Simulation summary

crystal & symmetry & case & experiment & functional & remark & result \\
\hline
marcasite-type FeSe$_{2}$ & Pnnm, #58 & +1.5% uniaxial strain along [001] & - & DFT-PBE & doubtful & energy relative to the unstrained cell 2.204 meV/atom; uniaxial stress, positive in tension 2.910 GPa \\
Cr$_{2}$WTiC$_{2}$ & P4mm, #99 & - & - & DFT-PBEsol & - & lattice constant a 3.021 Å; lattice constant c 7.005 Å; density 9.344 g/cm³; mean distance to the nearest neighbour 1.980 Å \\
Pb$_{2}$Ru$_{3}$La & P6/mmm, #191 & - & - & DFT-PBEsol & - & net magnetic moment 0.10 μB/atom \\
Ga$_{3}$N$_{2}$As & P3m1, #156 & - & - & DFT-PBEsol & - & lattice constant a 3.423 Å; lattice constant c 17.29 Å; density 5.908 g/cm³; mean distance to the nearest neighbour 2.052 Å \\
Mg2ZnO3 & Immm & -1% biaxial strain in the (010) plane & - & DFT-PBE & - & volume 9.7 Å³/atom \\
MoSeS & C2/m, #12 & -2% biaxial strain in the (100) plane & - & DFT (LDA) & doubtful & mean electron effective mass 0.47 m_e \\
CSi5 & Cmc21 & - & - & DFT (LDA) & - & volume 17.2 Å³/atom \\
AlInCdO$_{4}$ & R3m, #160 & - & - & SevenNet-l3i5 (machine-learned potential) & - & lowest optical phonon at the zone centre (negative if imaginary) 69.53 cm⁻¹ \\
In$_{3}$Pd$_{5}$ & Pbam, #55 & - & volume 16.35 Å³/atom (diffraction) & DFT-PBE & - & volume 17.3 Å³/atom \\
zinc-blende Sn$_{0.5}$Ge$_{0.5}$ & - & - & - & DFT-PBEsol & - & lattice constant a 6.109 Å; density 5.574 g/cm³; mean distance to the nearest neighbour 2.645 Å; shortest distance from Ge to its first shell of neighbours 2.645 Å; longest distance from Ge to its first shell of neighbours 2.645 Å \\
ZrSiC$_{2}$ & R3m, #160 & - & - & DFT-PBEsol & doubtful & mean electronic relative permittivity 14.77; long-wavelength refractive index (mean over directions) 3.843 \\
Ni$_{3}$PdGe$_{2}$Si$_{2}$ & Pm, #6 & - & - & PET-OMat-S (machine-learned potential) & - & volume 13.6 Å³/atom \\
BiPTe$_{2}$ & P3m1, #156 & - & - & PBE+D3(BJ) & - & density 7.369 g/cm³; mean distance to the nearest neighbour 2.885 Å; lattice constant a 4.131 Å; lattice constant c 22.65 Å; mean distance from the P site to its first shell of neighbours 2.823 Å \\
TiMgO$_{3}$ & P4mm, #99 & - & TiMgO3 (R-3): highest zone-centre phonon 714 cm⁻¹ (powder, 293 K, Raman spectroscopy) & DFT-PBEsol & without LO-TO splitting & highest zone-center phonon frequency 809 cm-1 \\
Ni$_{3}$Ag$_{2}$SbO$_{8}$ & R-3m, #166 & at 12 GPa & - & DFT-PBEsol & - & density of states within about 0.4 eV of the Fermi level 0.419 states/eV per atom; spin polarisation near the Fermi level 70.11 %; largest spin moment on one atom 0.747 μB \\
ReWSe$_{4}$ & P-6m2, #187 & - & - & DFT-PBE & - & density of states within about 0.2 eV of the Fermi level 0.531 states/eV per atom; spin polarisation near the Fermi level 28.11 %; largest spin moment on one atom 0.535 μB \\
ordered AlP$_{0.5}$Sb$_{0.5}$ & R3m, #160 & at 4 GPa & - & DFT-PBEsol & without LO-TO splitting & highest zone-center phonon frequency 441 cm-1 \\
Sn$_{2}$Cs$_{2}$Cl$_{3}$Br$_{3}$ & P4mm, #99 & +1.6% biaxial strain in the (110) plane, other dimensions held & - & DFT (LDA) & - & mean electron effective mass 0.34 m_e \\
Ga3AlP4 & Cm & -2% biaxial strain in the (010) plane & - & SevenNet-0 (machine-learned potential) & - & volume 20.4 Å³/atom \\
NaAsF$_{6}$ & Fm-3m, #225 & on the lattice of NaSbF6 & - & DFT-PBEsol & - & Poisson's ratio (Hill average) 0.256; longitudinal speed of sound in a polycrystal 2.625 km/s; transverse speed of sound in a polycrystal 1.504 km/s; elastic Debye temperature 187.3 K \\
Nd2SbO2 & I4/mmm & +1% biaxial strain in the (110) plane & - & DFT-PBE & doubtful: the cell may not be fully relaxed & volume 21.8 Å³/atom \\
tetragonal perovskite TiPbO$_{3}$ & - & - & static permittivity 190 (perovskite, practical ceramic, possibly modified) & DFT-PBE & - & static dielectric constant 32.9 \\
Ir$_{2}$Co$_{3}$Cr$_{3}$ & P-6m2, #187 & -0.8% biaxial strain in the (0001) plane & - & DFT-r2SCAN & - & density of states within about 0.2 eV of the Fermi level 1.015 states/eV per atom; energy relative to the unstrained cell 2.976 meV/atom; mean in-plane stress, positive in tension -5.283 GPa \\
HfSeTe & P3m1, #156 & - & - & DFT-PBE & - & density of states within about 0.2 eV of the Fermi level 0.219 states/eV per atom; mean Fermi velocity 4.162 10⁵ m/s \\